trigonal Zn5CdS3Se3 in P3m1, #156
functional: PBE
ΔEf: -0.72 eV/atom

NbN in P63mc
functional: PET-MAD-S 1.6 (machine-learned potential)
average volume per atom: 13.1 Å3/atom
experiment: NbN (Fm-3m): volume = 10.47 Å³/atom (diffraction)

orthorhombic ordered AgLiCl1.5Br0.5 in Pmm2, #25
functional: PBE
orientationally averaged effective hole mass (harmonic average): 0.989 m0

monoclinic ordered MoSe0.75Te1.25 in Pm, #6, -1% (001) biaxial strain
functional: PBE+D3(BJ)
maximum distance from Te to its first-shell neighbors: 2.794 Å
out-of-plane strain ε⊥ for the (001) orientation: 1.295 %

Ni3In2Sb2 in C2/m, +1.5% biaxial strain in the (001) plane
functional: r2SCAN
maximum distance from Ni to its first-shell neighbors: 2.971 Å
out-of-plane strain ε⊥ for the (001) orientation: -1.354 %

orthorhombic MoW2O9 in Cmmm, #65
functional: BLYP
remark: doubtful: it includes the strain energy of another functional's geometry
ΔEf: -2.21 eV/atom

trigonal Mn2PBr in P3m1, #156, in the unit cell of Mn2PI
functional: LDA
remark: doubtful
density of states within about 0.2 eV of the Fermi energy: 0.351 states/eV per atom

GaAlP2 in P-4m2, -1% biaxial strain in the (001) plane
functional: GFN1-xTB (tight binding)
average volume per atom: 21.7 Å3/atom

FeCo5 in P2/m, +3.6% shear strain between [010] and [001]
functional: PET-OMat-S (machine-learned potential)
E_strain: 3.145 meV/atom
shear stress σs: 2.496 GPa

cubic TaAlPb2O6 in Fm-3m, #225
functional: PBEsol
average volume per atom: 12.0 Å3/atom

NaI in I41/amd
functional: r²SCAN+D4
average volume per atom: 37.1 Å3/atom
experiment: NaI (Fm-3m): volume = 33.90 Å³/atom (diffraction)

argutite (germania)
functional: rev-vdW-DF2
average volume per atom: 9.8 Å3/atom
experiment: volume = 9.26 Å³/atom (diffraction)

CdSe in Fm-3m
functional: TPSS
remark: doubtful
density of states within about 0.2 eV of the Fermi energy: 0.123 states/eV per atom

rhombohedral ordered Ga0.5Al0.5Sb in R3m, #160
functional: PBEsol
elastic modulus C33: 103.8 GPa
elastic modulus C44: 26.34 GPa

trigonal HgCdBeSe3 in P3m1, #156
functional: r2SCAN
ΔEf: -0.54 eV/atom

trigonal GaB2N2P in P3m1, #156
functional: MACE-MPA-0 (machine-learned potential)
average volume per atom: 9.6 Å3/atom

InAlP2 in P3m1, +2% biaxial strain in the (11-20) plane, other dimensions held
functional: PBE0@PBE
calculated minimum direct band gap: 2.682 eV
experiment: Al0.5In0.5P (alloy, F-43m): smallest direct gap = 2.69 eV (film, 5 K)

tetragonal HgMn in P4/mmm, #123, in the unit cell of PdHg
functional: PBEsol+SOC
density of states within about 0.2 eV of the Fermi energy: 0.937 states/eV per atom
mean Fermi speed: 3.726 10⁵ m/s
maximum site-projected spin moment: 3.626 μB
experiment: unstrained HgMn (Pm-3m): ordered moment = 3.7 μB (powder, for Mn, neutron diffraction)

Sb2OTe2, sheet, +0.75% biaxial strain in its plane
functional: HSE06@PBE
calculated minimum direct band gap: 1.683 eV

ilmenite-type zinc metastannate
functional: MACE-MPA-0 (machine-learned potential)
elastic modulus C44: 22.65 GPa

rhombohedral LuRbAsI in R3m, #160, pressure: 4 GPa
functional: PBEsol
static εr: 10.8

PbFe2ZrO6 in R3, +2% uniaxial strain along [0001], other dimensions held
functional: PBE
orientationally averaged effective hole mass (harmonic average): 2.149 m0
maximum site-projected spin moment: 3.758 μB
E_strain: 2.039 meV/atom
stress along the uniaxial loading direction (positive for tension): 2.991 GPa

monoclinic ScTaO4 (scandium tantalate) in Pc, #7, +2% (010) biaxial strain
functional: r2SCAN
average volume per atom: 11.2 Å3/atom

wurtzite GaP in P63mc
functional: HSE06
calculated minimum direct band gap: 2.085 eV
experiment: GaP (P63mc): band gap = 2.19 eV (nanostructure, film, 10 K, photoluminescence excitation)

hexagonal NbAuK2O4 in P-6m2, #187
functional: MACE-MPA-0 (machine-learned potential)
ΔEf: -1.54 eV/atom

ZrHf2S2Se4, 2D sheet
functional: PBEsol
remark: without LO-TO splitting
top zone-centre optical mode: 302 cm⁻¹

rhombohedral Cu2HN in R3m, #160
functional: PBE
density of states within about 0.2 eV of the Fermi energy: 0.183 states/eV per atom
mean Fermi speed: 2.015 10⁵ m/s

monoclinic In2BAlN4 in Cm, #8
functional: PBE
average volume per atom: 11.8 Å3/atom

tetragonal ordered SnSe0.5Te0.5 in P4/mmm, #123
functional: PBEsol
average volume per atom: 28.7 Å3/atom

trigonal IrRu4 in P-3m1, #164
functional: PBE
average volume per atom: 13.9 Å3/atom

Mo2S3Te in P-6m2, -2% biaxial strain in the (0001) plane
functional: MACE-MPA-0+D3(BJ) (machine-learned potential)
E_strain: 13.71 meV/atom
average in-plane normal stress (+ tensile, − compressive): -6.047 GPa

tetragonal Sc2O2Se in I4/mmm, #139
functional: MACE-MPA-0 (machine-learned potential)
remark: without LO-TO splitting
top zone-centre optical mode: 533 cm⁻¹